Simulation summary

monoclinic IrZr2P [P21/m, no. 11] | r2SCAN meta-GGA | volume 18.2 Å³ per atom
Sc4InGaN2 [P-6m2], neutral N interstitial, 32-atom cell, from the pure elements | HSE06 hybrid DFT (remark: doubtful: it includes the strain energy of another functional's geometry) | formation energy -0.67 eV
LiMnIrO6 [P312], (11-20) surface, 10.0 Å film | BEEF-vdW | density of states within about 0.2 eV of the Fermi level 0.498 states/eV per atom | spin polarisation near the Fermi level 27.17 % | largest spin moment on one atom 2.636 μB
pyrite CoS2 | HSE06 hybrid DFT | largest spin moment on one atom 1.217 μB [lab value: ordered moment = 0.9 μB (pyrite, for Co, 2 K)]
monoclinic Fe2CuMn3Ge6 [C2/m, no. 12] | PET-OMat-S (machine-learned potential) | shear modulus (Hill average) 75.05 GPa | Young's modulus (Hill average) 188.1 GPa | highest zone-centre vibration of the computed cell 324.1 cm⁻¹ | energy of mixing from Mn2FeGe3 and Cu2FeGe3 in the Cmmm structure 1.399 meV/atom | Poisson's ratio (Hill average) 0.253 | longitudinal speed of sound in a polycrystal 5.621 km/s
tetragonal Ni4TiMg3 [P4/mmm, no. 123] | r2SCAN+rVV10 | density of states within about 0.4 eV of the Fermi level 0.581 states/eV per atom
rhombohedral Al3Cu2Ni2 [R3m, no. 160], (11-20) surface, slab thickness = 6.7 Å | DFT (PBEsol) | density of states within about 0.2 eV of the Fermi level 0.683 states/eV per atom
orthorhombic CoMoGe4 [Pmc21, no. 26], (110) surface, slab thickness = 9.5 Å | HSE06 hybrid DFT | density of states within about 0.2 eV of the Fermi level 0.326 states/eV per atom
tetragonal ordered CaAu2In0.5Al1.5 [P-4m2, no. 115], neutral In_Au (site 1 of 3), 30-site supercell | HSE06 hybrid DFT | density of states within about 0.4 eV of the Fermi level 0.337 states/eV per atom
orthorhombic Li3K2CsSe3O12 [Imm2, no. 44] | r2SCAN meta-GGA (remark: doubtful: the cell's symmetry or starting geometry may have kept it from a lower structure) | hole mass (harmonic mean over directions) 2.359 m_e
rhombohedral Zn3Mg4O7 [R3m, no. 160], N_O (site 5 of 7), 14.3% N doping | DFT (PBEsol) (remark: doubtful) | net spin moment of the cell 0.234 μB | largest spin moment on one atom 0.149 μB
rhombohedral In4AuNi2 [R-3m, no. 166], (10-11) surface, slab thickness = 7.2 Å | HSE12s | density of states within about 0.2 eV of the Fermi level 0.409 states/eV per atom
orthorhombic AlCoTi [Cmcm, no. 63], (001) surface, slab thickness = 8.0 Å | HSE06 hybrid DFT | density of states within about 0.2 eV of the Fermi level 0.529 states/eV per atom
TmAuSn [F-43m], Zr substituting for Tm, 1 in 8 | DFT (PBEsol) | lattice constant a 6.630 Å | mean distance from the doped site to its 4 nearest neighbours 2.780 Å | change in volume per atom -1.617 %
Zn12Sb5As3O24 [P1] | r2SCAN meta-GGA | formation energy -1.52 eV per atom
trigonal ordered Hf0.75Zr0.25S1.75Te0.25 [P3m1, no. 156], Se_S (site 4 of 7), on 1 of 28 sublattice sites | HSE06+D3(BJ) | substitution energy 0.53 eV